{"compound": "GdPd2Ga", "space_group": "Pnma, no. 62", "method": "DFT-r2SCAN", "bulk modulus [GPa]": 115}
{"compound": "ZrC5H5Br3", "space_group": "P-1", "method": "r2SCAN+rVV10", "volume [Å³ per atom]": 14, "experiment": "volume 14.62 Å³/atom (150 K, diffraction)"}